hexagonal MoZrN2(11-20) surface (P-6m2), 6.0 Å film by DFT (PBE) -> work function 3.58 eV
hexagonal lutetium(0001) surface (P6_3/mmc), 5.5 Å film by r2SCAN meta-GGA -> work function 3.39 eV [lab value: Lu (P63/mmc): work function = 3.3 eV (experimental value quoted from Michaelson's 1977 compilation)]
iron mononitride, (110) slab, about 9 Å thick by DFT (PBE) -> work function 5.03 eV
YFeNiSi2 (I-4m2), (100) surface, 5.8 Å film by RPBE (remark: doubtful) -> work function 3.72 eV
HfTaSe4 (C2/m), sheet, 4 layers by PBE+D3(BJ) -> work function 4.82 eV
tetragonal PbAu2Ca2(100) surface (P4/mbm), 4.0 Å film by r2SCAN meta-GGA -> work function 3.27 eV
orthorhombic PdAg2O2(010) surface (Immm), 11.4 Å film by DFT (PBE) -> work function 4.99 eV
3R-NbSe2 (R3m), sheet, 4 layers by DFT-LDA -> work function 5.83 eV [lab value: NbSe2 (P63/mmc): work function = 5.9 eV]